Calculated properties

[DFT-PBE] orthorhombic O4 Si1 Ti1 in #65, (010) slab, 12.7 Å thick layer: EA = 6.48 eV
[DFT-PBE] scheelite HfGeO4, (001) slab, 10.6 Å thick layer: EA = 4.07 eV
[HSE06@PBE] Janus SnSSe in P3m1, sheet, 2 layers (remark: doubtful): EA = 5.37 eV
[DFT-PBEsol] trigonal ordered Ga0.5Al0.5N in #156, (11-20) slab, 7.9 Å thick layer: EA = 3.60 eV
[DFT-PBE] ordered HfNI0.5Br0.5, two-dimensional crystal (remark: doubtful): EA = 4.36 eV
[PBE0@PBE] Ge1 Mg2, (111)-oriented film, thickness of about 11 Å, with substitution of the outermost Mg by Be: EA = 4.05 eV
[DFT (LDA)] monoclinic Hf1 Se8 Sn1 Zr2 in #12, two-dimensional crystal, 1 layer thick: EA = 5.84 eV
[DFT-PBE] orthorhombic Br2 Cl3 Cs3 I1 Rb3 in #35, (010) slab, 8.7 Å thick layer: EA = 0.47 eV
[PBE+D3(BJ)] gamma-GaSe in R3m, sheet, 4 layers (remark: doubtful): EA = 4.11 eV; vs expt.: GaSe (phase not stated): electron affinity = 3.35 eV
[HSE06+D3(BJ)] rhombohedral As2 Se3 in #166, two-dimensional crystal, 3-layer-thick film: EA = 4.56 eV
[DFT-PBEsol] monoclinic Cu2 Ge1 Se3 in #9, (010) slab, 11.8 Å thick layer: EA = 4.75 eV
[DFT-PBEsol] HfZrSnSe6, sheet: EA = 5.67 eV
[DFT (LDA)] rhombohedral ordered In0.5Ga0.5S in #160, two-dimensional crystal, 4-layer-thick film (remark: doubtful): EA = 4.16 eV
[DFT-PBEsol] monoclinic Bi1 Sb1 Te3 in #11, two-dimensional crystal, 2-layer-thick film: EA = 4.44 eV
[vdW-DF-cx] orthorhombic ordered Ge0.5Si0.5O2 in #20, (110) slab, 5.1 Å thick layer: EA = 4.44 eV
[revPBE] Ga6 S1 Se3 Te2, two-dimensional crystal (remark: doubtful): EA = 3.38 eV
[DFT-r2SCAN] tetragonal Li2 Mg1 O4 Zr1 in #119, (100) slab, 8.4 Å thick layer: EA = 1.17 eV
[r2SCAN+rVV10] Se2 Sn1, two-dimensional crystal: EA = 5.35 eV
[PBEsol+D3] wurtzite ZnO in P63mc, (10-10) surface, 5.7 Å film: EA = 4.41 eV; vs expt.: electron affinity = 4.6 eV ((10-10) face)
[DFT (LDA)] orthorhombic As2 Ga3 P1 in #44, (010) slab, 5.9 Å thick layer: EA = 4.99 eV
[DFT-r2SCAN] Ge1 Te1, two-dimensional crystal: EA = 3.31 eV
[HSE06@PBE] rock salt LiCl, (110) slab, 16.1 Å thick layer: EA = 1.27 eV
[HSE06@PBE] orthorhombic As2 Ba1 Ca2 in #36, (100) slab, 4.6 Å thick layer: EA = 2.19 eV
[WC] InGa2As3 in P3m1, (11-20) surface, 6.3 Å film: EA = 4.52 eV